Computed values

When BaCuAlSi2S7 in P3_1, #144 is calculated with r2SCAN, the compression modulus is 42 GPa. We ran r2SCAN on Ti2AlSi2 in Pmmn and found that its compression modulus is 137 GPa. When Ta2N3F in Amm2, #38 is calculated with r2SCAN, the compression modulus is 168 GPa. We ran r2SCAN on LiCuS in P6_3/mmc, #194 and found that its compression modulus is 59 GPa. We ran r2SCAN on PbHfO4 in I4_1/a, #88 and found that its compression modulus is 180 GPa. When BiMg9In15Sn7N32 in Cm is calculated with r2SCAN, the compression modulus is 134 GPa. We ran r2SCAN on Sc6Cd2N in Fm-3m and found that its compression modulus is 79 GPa. In experiments on NiSi (Pnma), the bulk modulus is 165 GPa (powder, 300 K, synchrotron X-ray diffraction in a diamond anvil cell). When MnP-type nickel monosilicide in Pnma, #62 is calculated with r2SCAN, the compression modulus is 181 GPa. We ran r2SCAN on LiTa6C6F2 in P-4m2, #115 and found that its compression modulus is 213 GPa. We ran r2SCAN on Sc3MgO in Pm-3m and found that its compression modulus is 90 GPa. When Ca2Bi2O7 in Imma, #74 is calculated with r2SCAN, the compression modulus is 122 GPa. Measurements on NbN (hexagonal epsilon-NbN, P63/mmc) find a bulk modulus of 373.3 GPa (ceramic, 300 K, ultrasonic interferometry). When ε-niobium mononitride in P6_3/mmc, #194 is calculated with r2SCAN, the compression modulus is 333 GPa. When Hf5Si3N in P63/mcm is calculated with PBEsol, the compression modulus is 175 GPa. When Ta6C2N in P312, #149 is calculated with r2SCAN, the compression modulus is 290 GPa. We ran r2SCAN on MnNb3N3 in Pm-3m, #221 and found that its compression modulus is 261 GPa. When FeNi3Si8 in Pm-3m, #221 is calculated with r2SCAN, the compression modulus is 183 GPa. When Ca2PbTiO6 in P21/c is calculated with r2SCAN, the compression modulus is 158 GPa. When NiZnAs in F-43m, #216 is calculated with PBEsol, the compression modulus is 128 GPa. We ran r2SCAN on DyCo2Si2 in I4/mmm, #139 and found that its compression modulus is 160 GPa. We ran r2SCAN on Sr-gehlenite (Sr2Al2SiO7) in P-42_1m, #113 and found that its compression modulus is 109 GPa. We ran r2SCAN on Bi2GeO5 in Cmc2_1, #36 and found that its compression modulus is 67 GPa. When Mg2Zn2InNS4 in Pca2_1, #29 is calculated with r2SCAN, the compression modulus is 79 GPa. When L12 Ni3Ge is calculated with r2SCAN, the compression modulus is 215 GPa. We ran r2SCAN on Sc6In2B in Fm-3m and found that its compression modulus is 70 GPa. When Zr3Ta2SiB8 in P-6m2 is calculated with r2SCAN, the compression modulus is 247 GPa. When Al2Si8C9O in Pmc21 is calculated with r2SCAN+rVV10, the compression modulus is 216 GPa. When Zr2Ta2GaB6 in P-6m2, #187 is calculated with r2SCAN, the compression modulus is 231 GPa. We ran r2SCAN on Hf5Zr3Ti in P6_3/mcm, #193 and found that its compression modulus is 107 GPa. We ran r2SCAN on BiMgZnInO6 in R3, #146 and found that its compression modulus is 149 GPa. We ran r2SCAN on Mg3Zn3In2N2S6 in Pca2_1, #29 and found that its compression modulus is 81 GPa. When HfTa5Ni6Al6 in Cm, #8 is calculated with r2SCAN, the compression modulus is 192 GPa. We ran r2SCAN on LiZr3O in Pm-3m, #221 and found that its compression modulus is 116 GPa.